[HISS] CuAg2In [I4/mmm]: lowest q = 0 optical phonon frequency ν_opt (minus sign if imaginary) = 82.75 cm⁻¹
[GFN1-xTB (tight binding)] GaN [P42/mnm]: relative energy vs. the wurtzite polymorph = 45.66 meV per atom
[MS1] WAl6O12 [R-3]: ΔH_f = -2.82 eV per atom
[HSE06+D3(BJ)] InS [C2/m]: calculated band gap = 1.62 eV [expt.: InS (Pnnm): band gap 1.9 eV (single crystal, 300 K, optical measurements)]
[r2SCAN] In2Pd4Mg3 [P-3m1], on the lattice of Mg3Pd4Al2: N(E) within ~0.2 eV of E_F = 0.316 states/eV per atom
[SG4] InZnAu [F-43m] (remark: without LO-TO splitting): top zone-centre optical mode = 148 cm⁻¹
[PET-MAD-S 1.6 (machine-learned potential)] Ta3Ru [Fm-3m]: volume = 16.6 Å³ per atom
[LDA] Al2ScYN4 [C2/m]: calculated band gap = 0.66 eV
[PBEsol] TiLa2Te [R-3m], on the lattice of La2IrTe: N(E) within ~0.2 eV of E_F = 1.462 states/eV per atom, mean Fermi velocity ⟨v_F⟩ = 2.192 10⁵ m/s, electron spin polarization in an energy window around E_F = 41.72 %, maximum spin magnetic moment on a single atom = 1.423 μB
[PET-OMAD-S (machine-learned potential)] Ga2BeTe3Se [P1]: θ_D from elastic constants = 237.3 K
[PBEsol] ilmenite-type MgGeO3 [R-3], +1% uniaxial strain along [0001]: strain energy E_s = 0.688 meV per atom, uniaxial stress (tension positive) = 2.611 GPa
[vdW-DF-cx] Zn3CdMgSe5 [R3m] (remark: doubtful: it includes the strain energy of another functional's geometry): ΔH_f = -0.72 eV per atom
[r2SCAN] Ag4CaP2 [Cmmm], at 10 GPa: volume = 16.8 Å³ per atom
[SevenNet-l3i5 (machine-learned potential)] AuNb2Ta3 [P4/mmm] (remark: doubtful: it relaxed to a cell whose proportions differ from the given one's by over 8%): B_0 = 189 GPa
[r2SCAN] NiAs-type MgO [P63/mmc]: lowest q = 0 optical phonon frequency ν_opt (minus sign if imaginary) = 188.5 cm⁻¹, orientation-averaged phonon thermal conductivity at 300 K = 35.99 W/(m K), phonon thermal conductivity perpendicular to the c-axis at 300 K = 31.36 W/(m K), c-axis κ_lat at 300 K = 45.25 W/(m K), mean phonon thermal conductivity κ_ph at 300 K, excluding phonon-isotope scattering = 39.14 W/(m K) [expt.: MgO (Fm-3m): thermal conductivity 36 W/(m K) (filler material), thermal conductivity 52 W/(m K) (300 K, handbook value); MgO (NaCl structure, Fm-3m): thermal conductivity 37 W/(m K)]
[r2SCAN] BeMgGe2As4 [I-4]: directionally averaged hole effective mass (harmonic mean) = 0.212 m₀
[HSE06] HfZr2N [P63/mmc], on the lattice of Zr2TiN: calculated band gap = 0.00 eV
[SevenNet-l3i5 (machine-learned potential)] Hg2Rh3Sb [P-3m1] (remark: doubtful: the cell is unstable against strain in DFT): B_0 = 168 GPa
[GW (G0W0 from LDA)] corundum-type In2S3, +4.5% shear strain between [0001] and [1-100]: calculated E_g (direct) = 1.396 eV [expt.: unstrained In2S3 (β, I41/amd): smallest direct gap 2.03 eV (300 K, optical)]
[r²SCAN+rVV10] SnCd3S2Se2 [R3m]: N(E) within ~0.2 eV of E_F = 0.083 states/eV per atom
[r2SCAN] Cu5Sc [F-43m]: a-axis length = 6.814 Å, density = 7.613 g/cm3, average nearest-neighbor distance ⟨d_NN⟩ = 2.539 Å
[r2SCAN] FeSi-type AlPd: total EPC strength λ = 0.209, mean free path l_e of conduction electrons at 300 K = 15.30 nm
[HSE06] Zn2HfGe [P4/mmm]: θ_D from elastic constants = 324.6 K
[AM05] MnMo2Ti [F-43m]: volume = 14.0 Å³ per atom
[r²SCAN-L] ScSi2 [P6/mmm]: ΔH_f = -0.30 eV per atom
[PET-OMat-S (machine-learned potential)] Sn2BaTe3 [P-3m1]: volume = 36.8 Å³ per atom
[PBEsol] Ag2Pd3Mg [P-3m1]: N(E) within ~0.2 eV of E_F = 0.210 states/eV per atom, VRH shear modulus G = 39.78 GPa, Young's modulus (Voigt–Reuss–Hill average) = 109.0 GPa, elastic stiffness c11 = 231.7 GPa, elastic stiffness c12 = 110.4 GPa, elastic stiffness c13 = 75.25 GPa
[r2SCAN] NbZrCB [P4/mmm]: in-plane ρ_0 × λ (⊥ c) = 25.78 10⁻¹⁶ Ω m², ρλ figure of merit for c-axis transport = 22.90 10⁻¹⁶ Ω m²
[r2SCAN] HgMgI2 [P63/mmc] (remark: without LO-TO splitting): top zone-centre optical mode = 291 cm⁻¹
[PBEsol+SOC] Fe2Al3 [P-3m1], on the lattice of Fe2Ga3: N(E) within ~0.2 eV of E_F = 0.749 states/eV per atom, maximum spin magnetic moment on a single atom = 1.845 μB, largest magnitude of the atomic orbital moment μ_L = 0.074 μB
[rev-vdW-DF2] AlWNb6 [Pm-3] (remark: doubtful: it includes the strain energy of another functional's geometry): ΔH_f = -0.10 eV per atom
[PBEsol] SnSi3CGe3 [R3m] (remark: without LO-TO splitting): top zone-centre optical mode = 720 cm⁻¹